DFT results

Compound; Space group; Case; Method; Remark; Result; measured
gas-phase reaction Hf(N(CH3)2)4 → Hf(CH3NCH2)(N(CH3)2)2 + HN(CH3)2; -; -; rev-vdW-DF2//PBE0-D3(BJ); not checked against measurements; reaction enthalpy at 298 K 244.8 kJ/mol; -
a-InGaZnO4 (cooling rate 270 K/ps); -; "H atom (of a hydroxyl; nearest O at 0.990 and 1.85 Å; its O has In at 2.18 Å (which has 5 O), In at 2.20 Å (5 O), Zn at 2.45 Å (4 O)) at an O vacancy holding two H (charge +2; as one H on metal and a hydroxyl; the missing O was bonded to 2 In and 2 Ga; nearest metals Ga at 1.8 Å, In at 2.0 Å, Ga at 2.4 Å, In at 2.6 Å and In at 3.7 Å)"; LAK on r²SCAN geometries; "such values missed their lab check, which had only other elements; a learned potential made the glass"; "quadrupole coupling C_Q of ²H 0.221 MHz; field-gradient asymmetry η 0.02"; -
H/Si(100)-(2×1) with one H at each end of every dimer; -; reaction Si-H* + SiHCl3 → Si-Cl* + SiH2Cl2 (ligand's swap with surface hydrogen), simulation cell of area 1.18 nm²; RPBE//r²SCAN+rVV10; not checked against measurements; "activation barrier (from the adsorbed state) 1.78 eV; transition-state energy (relative to the separated reactants) 2.03 eV; reverse barrier (from the adsorbed products) 1.77 eV; overall barrier (largest rise from any state to a later one, desorption included) 2.03 eV"; -
gas-phase dissociative electron attachment e⁻ + TiCl(NMe2) → Ti(NMe2) + Cl⁻; -; -; B2GP-PLYP-D3(BJ)//ωB97X-D3(BJ); "not checked against measurements; a ground state's spin is unsure"; thermochemical threshold energy at 0 K 1.66 eV; -
Cu2O(100) surface bearing 5.6 bridging OH groups per nm², representing the native oxide of copper; -; "reaction Hf(OtBu)4 → Hf(OtBu)3* + OtBu* (with further changes of bonds; Hf(OtBu)4 = tetrakis(tert-butoxo)hafnium), supercell area of 1.43 nm²"; rev-vdW-DF2//r²SCAN+rVV10; "r2SCAN+rVV10 missed its lab check on barriers; crowded by its periodic images; includes a rearrangement of the surface"; activation barrier (from the adsorbed state) 0.68 eV; -
La7Rh3; P63mc; r2SCAN structure; r²SCAN + Boltzmann transport with a constant mean free path; "this method missed its lab check; the bands' parts of the mean Hall coefficient nearly cancel, so unequal scattering could change even its sign"; "ordinary weak-field Hall coefficient at 295 K (negative if electron-like) (field along a) 2.46 ×10⁻¹⁰ m³/C; ordinary weak-field Hall coefficient at 295 K (negative if electron-like) (field along c) 0.412 ×10⁻¹⁰ m³/C; ordinary weak-field Hall coefficient at 295 K (negative if electron-like) (averaged over directions) 1.78 ×10⁻¹⁰ m³/C"; -
AlCl3F(ads) → AlCl3(ads) + F(ads) on Al-terminated Al3Ti(110); -; -; rev-vdW-DF2; -; "Al-F distance in the transition state (breaking bond) 3.16 Å; magnitude of the transition state's imaginary frequency (rigid slab) 78 cm-1; net Bader charge on the adsorbate in the transition state -2.20 e; zero-point correction to the forward barrier -0.01 eV"; -
fluorinated monoclinic HfO2(-111), with 18.3 F per nm²; -; ligand transfer F* + BCl3 → Cl* + BFCl2, which hands Cl to a top Hf atom (originally bonded to 5 F and 3 O), 1.31 nm² cell; HSE06-D3(BJ)//r²SCAN+rVV10; "not checked against measurements; the starting site has a lower form; the surface is metastable, as it has a lower form"; "adsorption energy before reaction (negative if bound) -0.51 eV; reaction energy (from the separated reactants to the separated products, in the surface's lowest form found) -0.26 eV"; -
isolated system of one neutral strontium atom and one neutral ruthenium atom; -; state: lowest found, energy reference: free atoms; scalar-relativistic CCSD(T); not checked against measurements; "interaction energy (0.45 Å apart) 3433.7 eV; interaction energy (0.5 Å apart) 2457.3 eV; interaction energy (0.6 Å apart) 1368.2 eV; interaction energy (0.7 Å apart) 821.5 eV; interaction energy (0.8 Å apart) 505.6 eV; interaction energy (0.9 Å apart) 308.6 eV"; -
pristine NiAl(110); -; "surface Ni atom (bonded to 6 Al and 3 Ni, and to C of the adsorbate; level with the adsorbate-free surface's top heavy atom; one of 2 alike) beside intact adsorbed CF, at a coverage of 1.08/nm²"; r²SCAN on r²SCAN+rVV10 geometries; at best metastable, as a reacted form is lower; "Bader charge of Ni (ground state) -1.15 e; Bader charge of Ni (with the core hole, counting its charge) -0.55 e"; -
Ge1 Ir1 Y1; Pnma, no. 62; lattice parameters b < a < c; r²SCAN; -; "lattice constant a 6.875 Å; lattice constant b 4.291 Å; lattice constant c 7.594 Å"; a = 6.834, b = 4.263, c = 7.62 Å (Guinier powder X-ray diffraction, on the paper's own axes)
reaction Rh(acac)3* → Rh(CH3C(O)CHC(CH2)O)(acac)2* + H* on Rh(111) precovered with 5.1 O per nm²; -; 1.57 nm² cell, acac: acetylacetonate; RPBE//rev-vdW-DF2; the reactant is unbound in this method, so this means little; activation barrier from the adsorbed reactant 0.47 eV; -